HSE06 hybrid DFT gives monoclinic ordered Al2Te1.5S1.5 in Cm an energy relative to the composition-weighted average of Al2S3 and Al2Te3 in their I41md forms of -13.47 meV per atom.
GGA-PBEsol gives the trigonal Mo1 Ta2 Ti6 (11-20) surface in P-3 (15.7 Å thick) an E_surf of 2.21 J/m2.
r2SCAN meta-GGA predicts that the rhombohedral Al1 Pd1 Y4 Zn2 (10-10) surface in R-3m (7.2 Å thick) has a computed bandgap of 0.00 eV.
HSE06 hybrid DFT gives substitutional Ce on the Ti site (Ce_Ti) in Ruddlesden-Popper distrontium titanate (on 1 of 5 sublattice sites) (remark: doubtful: it includes the strain energy of another functional's geometry) a substitution energy of 1.36 eV.
GGA-PBEsol gives hexagonal As1 Au1 La1 in P6_3/mmc a second-order elastic constant C33 of 105.6 GPa, a second-order elastic constant C44 of 44.60 GPa, a Poisson's ratio (Hill) of 0.304, a polycrystalline longitudinal elastic wave velocity vl of 3.888 km s⁻¹, a vt (polycrystal) of 2.063 km s⁻¹ and a Debye temperature ΘD from the average sound velocity of 241.1 K.
SevenNet-l3i5 (machine-learned potential) gives titania-B a cell volume per atom of 12.2 Å3/atom. Measurements on TiO2 (P42/mnm) find a volume of 10.39 Å³/atom (diffraction).
GGA-PBEsol predicts that the tetragonal Bi1 La2 N1 (100) surface in P4/nmm (9.5 Å thick) has a computed bandgap of 0.47 eV.
DFT-LDA gives the (110) surface of MgC2 in P42/mnm (5.5 Å film) (remark: doubtful: it includes the strain energy of another functional's geometry) an E_surf of 0.92 J/m2.
DFT-LDA predicts that a neutral Pd-on-Ni antisite (next to 10 Ni and 2 Pt) in PtPdNi3 in C2/m (30-atom cell, from the pure elements) (remark: doubtful: it includes the strain energy of another functional's geometry) has a defect formation energy of -0.13 eV.
r²SCAN+D3(BJ) predicts that a neutral Te-on-Zn antisite defect (Te_Zn) (site 2 of 7) in rhombohedral S6 Te1 Zn7 in R3m (vs. pure elements, 42 atoms/cell) has a defect formation energy of 4.16 eV.
vdW-DF3-opt2 gives a (10-10) film of Ta2Co3Sn (about 13 Å thick (on the ordered crystal's own axes)) a WF of 4.70 eV.
GGA-PBEsol gives a neutral Co vacancy (V_Co) in trigonal Co2 Hf3 Zn3 in P31m (simulation box of 24 atoms) an electronic DOS in a window of about ±0.4 eV centered on the Fermi energy of 0.649 states/eV per atom.
rVV10 gives monoclinic Nb2 Pd1 Se6 in C2/m an electronic DOS in a window of about ±0.4 eV centered on the Fermi energy of 0.249 states/eV per atom.
AM05 gives a neutral Se vacancy (V_Se) in a sheet of Se2 Ta5 (simulation box of 28 atoms) an electronic DOS in a window of about ±0.4 eV centered on the Fermi energy of 0.643 states/eV per atom.
r2SCAN meta-GGA gives the orthorhombic In1 Ti2 (001) surface in Cmcm (12.0 Å thick) an E_surf of 1.79 J/m2.
GGA-PBEsol predicts that Ni substituting for Pt (site 2 of 4) in Sc2NbPt9 in P4/mmm (1 in 18) has a substitution energy of 0.74 eV.
r2SCAN meta-GGA gives Zr substituting for Sc (next to 3 Al, 4 Cu, 1 Ir and 6 Sc) in Sc4IrCu2Al in R-3m (1 in 16) a cell length a of 4.623 Å, a cell parameter along the c axis of 22.79 Å, an average of the 14 shortest interatomic distances from the doping site of 3.042 Å and a relative change in volume per atom of 0.131 %.
SevenNet-l3i5 (machine-learned potential) gives the orthorhombic Hf2 Mo1 Si2 Ta1 (110) surface in Pmc2_1 (9.7 Å thick) an E_surf of 2.42 J/m2.
GGA-PBEsol predicts that a neutral N vacancy (next to 3 Nb and 3 Ta) in Ta2NbN3 in P63/mmc (48-atom cell, from the pure elements) has a defect formation energy of 3.60 eV.
r²SCAN+SOC predicts that Nb substituting for Ta in La2TaIr3Si4 in P-4m2 (1 in 4) has an electronic DOS in a window of about ±0.4 eV centered on the Fermi energy of 0.540 states/eV per atom.
HISS gives the orthorhombic Ba1 Mg1 O2 (010) surface in Pnma (8.7 Å thick) a conduction band minimum below the vacuum level of 1.15 eV.
GGA-PBEsol gives P substituting for N in Sr3NBi in Pm-3m (1 in 7) a substitution energy of 0.25 eV.
GGA-PBEsol predicts that the (11-20) surface of Ru2Co3Ni2 in R3m (5.1 Å film) has a magnetic moment of 0.88 μB per atom.
HSE06 hybrid DFT gives the tetragonal Ag2 Au2 La1 (100) surface in I4/mmm (8.0 Å thick) (remark: doubtful) an electronic DOS in a window of about ±0.2 eV centered on the Fermi energy of 0.352 states/eV per atom.
r2SCAN meta-GGA predicts that tetragonal Ge2 V2 Zr1 in P4/mbm has a ΔHf of -0.39 eV/atom.
GGA-PBEsol gives monoclinic Li2 Mn3 Te4 in Cm an electronic DOS in a window of about ±0.4 eV centered on the Fermi energy of 0.520 states/eV per atom, a spin polarisation near the Fermi level of -22.18 % and a maximum spin magnetic moment on a single atom of 4.064 μB.
GGA-PBEsol gives substitutional As on the Al site (As_Al) (11-fold site) in delta-Pd2Al3 (on 1 of 27 sublattice sites) a substitution energy of 1.12 eV.
r2SCAN meta-GGA gives the monoclinic Ge1 Ni1 Ta2 (010) surface in P2_1/m (7.2 Å thick) an electronic DOS in a window of about ±0.2 eV centered on the Fermi energy of 0.810 states/eV per atom.
r2SCAN meta-GGA gives substitutional Ca on the Nb site (Ca_Nb) in C15 NbCo2 in Fd-3m (on 1 of 8 sublattice sites) a cell length a of 6.717 Å, an average of the 16 shortest interatomic distances from the doping site of 2.892 Å and a relative change in volume per atom of 1.933 %.
HSE06 hybrid DFT gives hexagonal Co12 P7 Zr2 in P-6 an electronic DOS in a window of about ±0.4 eV centered on the Fermi energy of 0.211 states/eV per atom and a maximum spin magnetic moment on a single atom of 1.762 μB.
r²SCAN+rVV10 gives the trirutile LiNbWO6 (100) surface (7.0 Å thick) (remark: doubtful: it includes the strain energy of another functional's geometry) an E_surf of 1.16 J/m2.
r2SCAN meta-GGA predicts that the tetragonal Au1 P1 Sr1 (100) surface in I4_1md (6.4 Å thick) (remark: doubtful) has an electronic DOS in a window of about ±0.2 eV centered on the Fermi energy of 0.373 states/eV per atom.